DFT results

CoCuSb6 in Pmn21, +1.5% uniaxial strain along [010]
functional: PBE+D3(BJ)
volume: 22.5 Å³ per atom

TaNiSi (tantalum nickel silicide) in F-43m
functional: DFT (LDA)
density: 10.25 g/cm³
mean distance to the nearest neighbour: 2.415 Å
lattice constant a: 5.578 Å
mean distance from the Ta site to its 4 nearest neighbours: 2.415 Å

Ta2O5 in Pmm2, +1.5% shear strain between [001] and [100]
functional: DFT-PBE
calculated band gap: 2.00 eV
experiment: unstrained Ta2O5 (phase not stated): band gap = 3.9 eV

Ti4Al2CN in P-3m1, -0.5% (0001) biaxial strain
functional: SevenNet-0 (machine-learned potential)
energy relative to the unstrained cell: 0.504 meV/atom
mean in-plane stress, positive in tension: -1.201 GPa

TiNbTa2Si8 (titanium niobium tantalum silicide) in C222, -3.6% (010) biaxial strain
functional: PET-OMat-S (machine-learned potential)
energy relative to the unstrained cell: 56.80 meV/atom
mean in-plane stress, positive in tension: -18.27 GPa

NaFeAs in P4/nmm, -2% uniaxial strain along [001]
functional: PET-OMat-S (machine-learned potential)
remark: without LO-TO splitting
top optical phonon: 279 cm⁻¹
experiment: unstrained NaFeAs (P4/nmm): highest zone-centre phonon = 281 cm⁻¹ (single crystal, polarised Raman scattering)

CdSiCS in P3m1, -1.5% [0001] uniaxial strain, lateral dimensions fixed
functional: DFT-PBE
mean electron mass: 0.32 electron masses

CdSnO2 (cadmium tin oxide) in P4mm
functional: PBE+D3(BJ)
density: 6.412 g/cm³
mean distance to the nearest neighbour: 2.217 Å
lattice constant a: 3.960 Å
lattice constant c: 4.345 Å
mean distance from the Cd site to its 4 nearest neighbours: 2.231 Å

Pt3NiGe2Si2 in Pm, +2.4% [001] uniaxial strain, lateral dimensions fixed
functional: vdW-DF-cx
density of states within about 0.4 eV of the Fermi level: 0.309 states/eV per atom

Zr3SSe3Te2, two-dimensional crystal
functional: DFT (r2SCAN)
ionization potential: 5.23 eV

aluminum nitride
functional: DFT (r2SCAN)
volume: 10.4 Å³ per atom
experiment: volume = 10.43 Å³/atom (diffraction)

anti-Ruddlesden-Popper Ba4Sb2O, uniaxially strained by -1.5% along [110]
functional: DFT-PBE
volume: 36.5 Å³ per atom
experiment: unstrained Ba4Sb2O (I4/mmm): volume = 33.55 Å³/atom (diffraction)

intermetallic Fe4CoPt5 in P4/mmm, uniaxially strained by -2.25% along [100]
functional: PET-OMat-S (machine-learned potential)
energy relative to the unstrained cell: 9.622 meV/atom
uniaxial stress, positive in tension: -11.03 GPa

half-Heusler MgCuSb, -0.75% (001) biaxial strain
functional: DFT-PBEsol
remark: without LO-TO splitting
top optical phonon: 224 cm⁻¹

C14 ZrMn2 in P6_3/mmc
functional: WC
density of states within about 0.4 eV of the Fermi level: 1.286 states/eV per atom
spin polarisation near the Fermi level: 12.29 %

intermetallic Ag2Cd in I4/mmm, -0.75% (001) biaxial strain
functional: DFT-PBEsol
strain normal to the (001) plane: 0.981 %

hafnium ditelluride in Pa-3
functional: MACE-MPA-0 (machine-learned potential)
volume: 29.9 Å³ per atom

ScPb2PS6 in Fm-3m, at 4 GPa
functional: DFT-PBEsol
volume: 19.5 Å³ per atom

Sr2FeH6 (strontium iron hydride) in Fm-3m
functional: DFT-PBE
density: 3.808 g/cm³
mean distance to the nearest neighbour: 1.850 Å
lattice constant a: 7.450 Å
mean distance from the Sr site to its 12 nearest neighbours: 2.645 Å

LiGaSiO4 in C2/m
functional: DFT-PBEsol
shortest distance from O to its first shell of neighbours: 1.616 Å
longest distance from O to its first shell of neighbours: 1.691 Å

stannite copper cadmium tin selenide in I-42m, -2.4% (001) biaxial strain
functional: DFT (r2SCAN)
remark: without LO-TO splitting
top optical phonon: 234 cm⁻¹

HfNbTi2Si4 (hafnium niobium titanium silicide) in Pmmm, -0.8% (100) biaxial strain
functional: DFT-PBEsol
density of states within about 0.2 eV of the Fermi level: 0.568 states/eV per atom
energy relative to the unstrained cell: 1.409 meV/atom
mean in-plane stress, positive in tension: -1.723 GPa

rock salt neodymium monosulfide, uniaxially strained by -1.2% along [001]
functional: PBEsol+U
remark: doubtful: the cell isn't fully relaxed
calculated band gap: 0.00 eV
experiment: unstrained NdS (NaCl type, Fm-3m): band gap = 0 eV (a metal, no gap)

In5AlN6 (indium aluminum nitride) in P3m1
functional: DFT-PBEsol
density: 6.480 g/cm³
mean distance to the nearest neighbour: 2.084 Å
lattice constant a: 3.463 Å
lattice constant c: 16.91 Å
mean distance from the In site to its 4 nearest neighbours: 2.141 Å

MoSnSi (molybdenum tin silicide) in P3_212, biaxially strained by -3% in the (0001) plane, cell otherwise fixed
functional: MACE-MPA-0 (machine-learned potential)
remark: without LO-TO splitting
top optical phonon: 313 cm⁻¹

B2 AlRu
functional: DFT-PBE
density of states within about 0.2 eV of the Fermi level: 0.782 states/eV per atom
mean Fermi velocity: 5.630 10⁵ m/s

Hf6CN5 in P-3m1, uniaxially strained by -1% along [1-100]
functional: DFT (r2SCAN)
mean transverse strain: 0.267 %

In2CS in R3m
functional: vdW-DF2
remark: without LO-TO splitting
top optical phonon: 442 cm⁻¹

Hf3Zr3Al6C10 (hafnium zirconium aluminum carbide) in P3m1, +3% (11-20) biaxial strain
functional: PET-OMAD-S (machine-learned potential)
energy relative to the unstrained cell: 25.55 meV/atom
mean in-plane stress, positive in tension: 11.05 GPa

InAl3O6 (indium aluminum oxide) in R-3
functional: DFT-PBE
remark: doubtful: it includes the strain energy of another functional's geometry
energy of formation: -2.52 eV per atom

indium nitride
functional: hybrid DFT (HSE06)
calculated smallest direct gap: 0.536 eV
experiment: band gap = 0.7 eV (approximate)

cubic antiperovskite Ca3AuN
functional: SevenNet-l3i5 (machine-learned potential)
shear modulus (Hill average): 28.14 GPa
Young's modulus (Hill average): 71.81 GPa
elastic constant C11: 100.5 GPa
elastic constant C12: 29.87 GPa
elastic constant C44: 24.18 GPa